Computed values

At the HSE06 level, InAlBr₄ (I4₁/a, tetragonal) shows a theoretical minimum direct band gap of 4.20 eV.

At the PBE level, CuCr2O7 (C2/c) shows a density ρ of 2.81 g/cm³, a signed distance to the hull of all other phases (positive above) of -18 meV per atom and an E_coh of 4.85 eV per atom.

At the r2SCAN level, LuF₂ (Fm3̄m, cubic) shows a theoretical E_gap of 0.00 eV.

At the PBE level, Cs₂KAgTe (Cmc2₁, orthorhombic) shows a total magnetic moment per atom of 0.00 μB/atom.

At the r2SCAN level, K₂Fe₂O₃Se (C2, monoclinic) shows a largest local moment of 3.39 μ_B, a saturation magnetic polarisation Js of 0.00 T and an E(lowest non-FM order) − E(FM) of -474.4 meV per magnetic atom.

At the r²SCAN+U+rVV10 level, Ba₂MnNbO₆ (I4/mmm, tetragonal) shows a density ρ of 6.47 g/cm³.

According to r2SCAN, dititanium trisulfide (R3̄, rhombohedral) has an enthalpy of formation of -1.62 eV per atom.

According to HSE06, Rh2S3 (R-3c) has a theoretical E_gap of 1.25 eV. Experimentally, Rh2S3 (orthorhombic, Pbcn) has a band gap of 0.8 eV (thermal gap).

According to PBEsol+DMFT at 600 K, Y₂FeSbO₇ (Imma, orthorhombic) has a relative spectral weight of the magnetic ions at the poorer edge of that gap of 7 %.

At the r2SCAN level, cadmium diphosphate (C2/m, monoclinic) shows a density ρ of 4.82 g/cm³, a signed distance to the hull of all other phases (positive above) of -37 meV per atom and an E_coh of 4.74 eV per atom. Measurements on Cd2P2O7 (P-1) find a density of 4.9 g/cm³.

According to r²SCAN+rVV10, PbHf(PO4)2 (C2/m) has a theoretical minimum direct band gap of 5.32 eV.

According to r2SCAN, PtPb₂ (I4/mmm, tetragonal) has a shear modulus G of 7 GPa and a Young's modulus E of 19 GPa.

At the r²SCAN+U level, Cs2NiAuO4 (Amm2) shows a density ρ of 5.19 g/cm³ and a signed distance to the hull of all other phases (positive above) of 6 meV per atom.

According to r²SCAN+U, TlMnF₄ (C2/c, monoclinic) (remark: the magnetic order is undecided) has a largest local moment of 3.30 μ_B, a saturation magnetic polarisation Js of 0.51 T and an E(lowest non-FM order) − E(FM) of 0.0 meV per magnetic atom. In experiments on TlMnF4 (phase not stated), the ordered moment is 3.13 μB (for Mn, 1.34 K, neutron powder diffraction).

According to r2SCAN, MgBeF4 (Cmcm) has an enthalpy of formation of -3.63 eV per atom.

According to HSE06, tantalum dioxide fluoride (P2₁/c, monoclinic) has a theoretical minimum direct band gap of 4.89 eV. When TaO2F (perovskite-type with empty A site, Pm-3m) is measured, the band gap is 4.1 eV (powder, diffuse reflectance).

At the r2SCAN level, SrPdB₂O₅ (P1, triclinic) shows a density ρ of 4.44 g/cm³ and an E_coh of 5.89 eV per atom.

At the r2SCAN level, the (110) facet of VMo₃ (P4/mmm, tetragonal) shows a work function of 4.60 eV.

At the r²SCAN+rVV10 level, suredaite (PbSnS₃) shows a theoretical minimum direct band gap of 1.60 eV. In experiments on it, the band gap is 1.05 eV (orthorhombic).

According to r²SCAN+U, CrGeO₄ (Pmn2₁, orthorhombic) has an average volume per atom of 9.4 A^3/atom.

According to r2SCAN, Rh₃PdSi₄ (R3, rhombohedral) has a shear modulus G of 81 GPa and a Young's modulus E of 217 GPa.

At the r2SCAN level, Ru₃As₄Te₂ (P2₁/c, monoclinic) shows a total magnetic moment per atom of 0.00 μB/atom.

At the r2SCAN level, mercuric bromoiodide (Cmc2₁, orthorhombic) shows a density ρ of 5.75 g/cm³, a signed distance to the hull of all other phases (positive above) of 5 meV per atom and an E_coh of 1.48 eV per atom.

According to PBE, alpha-La₃Al₁₁ has a total magnetic moment per atom of 0.00 μB/atom.

At the r2SCAN level, Sr₂NiMnO₆ (P3̄m1, trigonal) shows a density ρ of 5.28 g/cm³, a signed distance to the hull of all other phases (positive above) of 27 meV per atom and an E_coh of 5.11 eV per atom.

At the r2SCAN level, Cs₂KBiBr₆ (I4/m, tetragonal) shows a clamped-ion permittivity ε∞ computed with the r2SCAN functional of 3.13.

According to PBE, LiSbF6 (R-3) has an enthalpy of formation of -2.50 eV per atom.

At the r²SCAN+U level, manganese(II) orthogermanate (Cmcm, orthorhombic) shows a largest local moment of 4.23 μ_B, a saturation magnetic polarisation Js of 0.00 T and an E(lowest non-FM order) − E(FM) of -26 meV per magnetic atom.

At the r²SCAN+U level, Mn₂FeReO₈ (P2, monoclinic) shows an average volume per atom of 10.5 A^3/atom.

According to r²SCAN+rVV10, Tl₃Cu₃Nb₂S₈ (C2, monoclinic) has an enthalpy of formation of -0.75 eV per atom.

At the PBE level, BaSO4 (I-42m) shows a total magnetic moment per atom of 0.00 μB/atom.

According to r2SCAN, Cu₃Mg₄HfO₁₂ (Im3̄, cubic) (species: Li) has an exothermicity of the reaction with solid Li of 3.56 eV per Li atom and a first-step mass gain due to Li uptake of 3.2 %.